Computed values

crystal & space group & system & theory & remark & result & lab value \\
\hline
AlAgLi$_{2}$ & F$\bar{4}$3m, #216 & (110) surface, 11.0 Å slab & PBEsol & - & DOS within ~0.2 eV of E$_{F}$ 0.386 states/eV per atom & - \\
θ-TaN & P-6m2 & (11-20) surface, 4.4 Å film & PBE & - & specific surface energy 3.15 J m-2 & - \\
beta-Ge3N4 & P63/m & (0001) surface, 7.8 Å film & PBE0@PBE & - & ionization potential (IP) 7.16 eV & - \\
CoRh & P$\bar{6}$m2, #187 & - & WC & - & DOS within ~0.2 eV of E$_{F}$ 1.186 states/eV per atom; Fermi-surface average of v$_{F}$ 3.409 10⁵ m/s; near-E$_{F}$ spin polarization -13.63 %; highest spin moment of any atom 1.935 μ_B & - \\
B$_{2}$NP & P3m1, #156 & (11$\bar{2}$0) surface, 8.7 Å slab & PBE & - & specific surface energy -0.17 J m-2 & - \\
Co$_{3}$GeSnS$_{2}$ & R$\bar{3}$m, #166 & - & PBEsol & - & DOS within ~0.4 eV of E$_{F}$ 0.572 states/eV per atom; near-E$_{F}$ spin polarization 7.07 %; highest spin moment of any atom 0.168 μ_B & - \\
ordered GaP$_{0.4}$As$_{0.6}$ & R3m, #160 & (11$\bar{2}$0) surface, 8.0 Å slab & PBE & - & mean nearest-neighbour distance 2.413 Å; film thickness t from the outermost nuclear positions 6.679 Å; closest atom–atom distance 2.346 Å & - \\
Mo$_{2}$WNbS$_{8}$ & Pmm2, #25 & vanadium substituting for Mo (site 1 of 2), 1/4 substitution & r2SCAN & doubtful & DOS within ~0.4 eV of E$_{F}$ 0.288 states/eV per atom & - \\
C54 Al$_{2}$Ru & - & - & PBEsol & - & unit cell dimension a 4.702 Å; unit cell dimension b 7.976 Å; unit-cell edge length c 8.772 Å & a = 4.716, b = 8.011, c = 8.788 Å (powder, X-ray Rietveld refinement, on the paper's own axes) \\
In5GaTe5Se & - & sheet & PBE+rVV10L & - & electron affinity χ 4.24 eV & - \\
tetragonal ZrO$_{2}$ & - & (100) surface, 3.6 Å slab & PBEsol & - & electron affinity χ 2.76 eV & ZrO2 (phase not stated): electron affinity = 2.07 eV \\
Sn2SeS3 & P-3m1 & - & LDA & - & calculated lowest direct band-gap energy E$_{dir}$ 1.077 eV & - \\
Sc$_{2}$YN$_{3}$ & P$\bar{3}$m1, #164 & Ge substituting for N (next to 3 Sc and 3 Y), 1/12 substitution & PBEsol & - & DOS within ~0.4 eV of E$_{F}$ 0.182 states/eV per atom & - \\
Cu$_{7}$InO$_{4}$ & C2/m, #12 & - & PBE+D3 & - & calculated width of the largest electronic gap close to E$_{F}$ 0.514 eV; calculated HOMO-LUMO energy gap ΔE$_{HL}$ 0.514 eV & - \\
CuCoV & I4mm, #107 & (100) surface, 7.5 Å slab & LDA & - & E$_{vac}$ − E$_{F}$ 4.15 eV & - \\
LiAg & R-3m & - & PBE & - & unit cell dimension a 2.925 Å; unit-cell edge length c 13.50 Å & - \\
α-quartz GeO$_{2}$ & - & Ga substituting for Ge, dopant: Ga, 16.7% & r2SCAN & - & total magnetization of the cell 1.001 μ_B; highest spin moment of any atom 0.391 μ_B & - \\
ordered HfS$_{0.25}$Se$_{1.75}$ & P1, #1 & Sb substituting for Se (site 5 of 7), 1/14 substitution & LDA & doubtful & total magnetization of the cell 0.444 μ_B; highest spin moment of any atom 0.180 μ_B & - \\
rock-salt LiCl & Fm-3m & (001) surface, 7.6 Å film & revTPSS & - & ionization potential (IP) 7.08 eV & - \\
CuBiSeO & P4/nmm, #129 & (100) surface, 7.9 Å slab & PBE & - & ionization potential (IP) 4.26 eV & - \\
AlGaSc$_{2}$S$_{6}$ & R3, #146 & - & BLYP & - & calculated width of the largest electronic gap close to E$_{F}$ 1.504 eV; calculated HOMO-LUMO energy gap ΔE$_{HL}$ 1.504 eV & - \\
low cristobalite (SiO$_{2}$) & - & (100) surface, 5.0 Å slab & BKS (force field) & - & specific surface energy 1.91 J m-2 & SiO2 (phase not stated): mean surface energy = 0.287 J/m² (surface free energy in vacuo) \\
WVN$_{2}$ & Imm2, #44 & (100) surface, 5.6 Å slab & r2SCAN & - & specific surface energy 2.86 J m-2 & - \\
CsCl-type CuY & - & (110) surface, 14.5 Å slab & PBE & - & calculated energy band gap 0.00 eV & bulk CuY (B2 (CsCl type), Pm-3m): band gap = 0 eV (a metal, no gap) \\
Ti$_{8}$CN$_{3}$ & Cmmm, #65 & (100) surface, 3.5 Å slab & r2SCAN & doubtful: it includes the strain energy of another functional's geometry & specific surface energy 2.55 J m-2 & - \\
TiHf$_{3}$S$_{5}$Se$_{3}$ & P3m1, #156 & - & PBE+D3(BJ) & - & unit cell dimension a 3.599 Å; unit-cell edge length c 23.33 Å & - \\
ordered MgS$_{0.5}$Te$_{0.5}$ & Cm, #8 & Bi substituting for Te (site 1 of 2), dopant: Bi, 25% & PBE & - & calculated width of the largest electronic gap close to E$_{F}$ 0.732 eV; calculated HOMO-LUMO energy gap ΔE$_{HL}$ 0.000 eV & - \\
Nb$_{2}$GeS & Imm2, #44 & - & PBE & - & Fermi-surface average of v$_{F}$ 3.354 10⁵ m/s & - \\
K4ICl3 & Pm-3m & - & rSCAN & - & calculated width of the largest electronic gap close to E$_{F}$ 5.138 eV; calculated HOMO-LUMO energy gap ΔE$_{HL}$ 5.138 eV & - \\
α-SnSe & Pnma & sheet, 3 layers & rev-vdW-DF2 & - & calculated energy band gap 0.77 eV & SnSe (alpha phase, Pnma): band gap = 1.4 eV (few layers, film, 6 layers, 4.2 K, scanning tunneling spectroscopy) \\
Zn$_{2}$CdTe$_{3}$ & P3m1, #156 & - & PBE & - & volume 31.7 Å³/atom & - \\
hcp Ir & - & (11$\bar{2}$0) surface, 8.3 Å slab & SevenNet-l3i5 (machine-learned potential) & - & specific surface energy 2.52 J m-2 & - \\